## AgGa2Zn5 [C2/m], in the AgGa2Al5 lattice
LDA results
D(E) averaged from about 0.2 eV below to about 0.2 eV above E_F: 0.304 states/eV per atom

## Cu2ZnCl4 [I-42m]
r2SCAN results
remark: without LO-TO splitting
highest-frequency Γ mode without LO–TO splitting: 284 cm^-1

## Ba2ScAsS3O3 [Fmm2]
vdW-DF2 results
remark: doubtful: the gap is so narrow that the bands may be crossed or inverted
computed bandgap: 0.14 eV

## MgPt3Se8 [R-3m]
HSE06+D3(BJ) results
softest optical mode frequency at q = 0 (negative if unstable): 61.67 cm^-1

## CGeSi4 [Cm]
PET-OMat-S (machine-learned potential) results
enthalpy of formation: 0.18 eV atom⁻¹

## CsIrS2 [R3m]
r2SCAN results
cell volume per atom: 22.5 Å^3/atom

## NbWMoS6 [Cm]
rVV10 results
enthalpy of formation: -1.01 eV atom⁻¹

## Na2InGaH4 [Amm2]
HSE06 results
cell volume per atom: 16.5 Å^3/atom

## SrInN [P4/nmm]
HSE06 results
computed bandgap: 0.00 eV

## Y2NbVO8 [I-4]
PBEsol results
remark: doubtful: the cell and its end members may not have kept one structure
alloy formation enthalpy from the I41/a parent compounds YNbO4 and YVO4: 6.786 meV atom⁻¹

## Sr6Te4SSe [C2/m]
PET-OMAD-S (machine-learned potential) results
S-wave velocity of the polycrystalline material: 2.219 km/s
Debye temperature derived from elastic moduli: 227.8 K

## Nb4Mn [I4/m], +1% biaxial strain parallel to (001)
HSE06 results
softest optical mode frequency at q = 0 (negative if unstable): 150.2 cm^-1

## MgCdSnS3 [P3m1], -0.5% biaxial strain parallel to (11-20)
r²SCAN-L results
cell volume per atom: 20.7 Å^3/atom

## epsilon-indium monoselenide
LDA results
softest optical mode frequency at q = 0 (negative if unstable): 18.04 cm^-1

## CsMgCuSe2 [Cmme]
MACE-MPA-0 (machine-learned potential) results
incompressibility: 15 GPa

## Mg4ZrSnO8 [P2/m]
MACE-MPA-0 (machine-learned potential) results
cell volume per atom: 11.8 Å^3/atom

## BaBTe3 [P1]
PBEsol results
mass per unit volume: 5.160 g cm⁻³
mean distance to the closest neighbouring atom: 2.467 angstrom
unit-cell edge length a: 4.732 angstrom
unit-cell parameter b: 7.555 angstrom
c-axis length: 10.36 angstrom
average first-shell bond length around the Te site: 2.246 angstrom

## AlB2N3 [P3m1], at 4.5 GPa
r2SCAN results
unit-cell edge length a: 2.737 angstrom
c-axis length: 6.735 angstrom
mass per unit volume: 3.443 g cm⁻³
mean distance to the closest neighbouring atom: 1.586 angstrom
shortest B nearest-neighbour distance: 1.517 angstrom
distance from boron to the furthest atom in its first coordination sphere: 1.667 angstrom

## Sc3Al2GaN6 [P3m1]
PBEsol results
softest optical mode frequency at q = 0 (negative if unstable): 78.93 cm^-1
direction-averaged optical dielectric constant: 6.149
κ_l,avg (300 K): 39.43 W/(m K)
κ_L (⊥ c, 300 K): 48.78 W/(m K)
mean κ_lat of the monoisotopic crystal at room temperature: 39.82 W/(m K)
orientationally averaged refractive index in the long-wavelength limit: 2.480

## Ga5AlP2As4 [R3]
PBEsol results
elastic constant C13: 32.83 GPa
elastic constant C33: 163.9 GPa
elastic constant C44: 36.18 GPa
isotropic Poisson ratio (VRH): 0.251
Vickers hardness predicted by an empirical model: 6.729 GPa
longitudinal acoustic velocity (polycrystalline average): 5.351 km/s

## Sr2Si3Ge [Pmm2]
PET-OMat-S (machine-learned potential) results
cell volume per atom: 24.1 Å^3/atom

## CaPbF6 (calcium hexafluoroplumbate) [R-3]
r2SCAN results
static ε_r: 5.8

## Ti8Mo2CuNi [I4/mmm]
EAM (force field) results
elastic constant C44: 84.41 GPa
isotropic Poisson ratio (VRH): 0.334
longitudinal acoustic velocity (polycrystalline average): 5.723 km/s
S-wave velocity of the polycrystalline material: 2.856 km/s
Debye temperature derived from elastic moduli: 377.1 K

## LuCoIrGe2 [I-4m2]
rMS-RPBEl results
computed bandgap: 0.00 eV

## CsHgInCl6 [P312]
PET-MAD-S 1.6 (machine-learned potential) results
incompressibility: 18 GPa

## Mg2AgAu4 [I4/mmm]
TM results
enthalpy of formation: -0.23 eV atom⁻¹

## Ag2In3Sn [Fmm2]
TPSS results
D(E) averaged from about 0.4 eV below to about 0.4 eV above E_F: 0.368 states/eV per atom

## Ta2NbB4 [Immm]
PBEsol results
D(E) averaged from about 0.2 eV below to about 0.2 eV above E_F: 0.275 states/eV per atom
G_VRH: 225.9 GPa
modulus of elasticity (Hill average): 543.1 GPa
isotropic Poisson ratio (VRH): 0.202
longitudinal acoustic velocity (polycrystalline average): 7.237 km/s
S-wave velocity of the polycrystalline material: 4.423 km/s

## Sr2HgO2Cl2 [C2/m]
G0W0+BSE results
E_B of the lowest-lying direct exciton: 1.423 eV
energy of the first bright exciton: 4.881 eV
index of refraction at 589 nm (excitons included): 1.962

## NaIF2 [P63/mmc]
TM results
electron effective mass m*: 0.66 m₀

## Zn5S2Se3 [Imm2], uniaxially strained by +2.4% along [010], zero transverse strain
r²SCAN50 results
computed bandgap: 5.09 eV
experiment: ZnS0.4Se0.6 (alloy, F-43m): band gap = 2.83 eV (film, optical transmittance)

## GaVO4 (gallium vanadate) [I-4]
PBEsol results
elastic constant C33: 36.43 GPa
elastic constant C44: 3.02 GPa